Simulation summary

formula	symmetry	system	theory	theoretical widest gap near the Fermi level [eV]	theoretical gap between filled and empty levels [eV]	expt.
MgTe	F-43m	-	HSE06	3.273	3.273	band gap 3.6 eV
trigonal Al1 Cr1 F6	P$\bar{3}$1c	mercury-on-aluminum substitution (Hg$_{Al}$), 1 out of 6	r2SCAN	2.951	0.000	-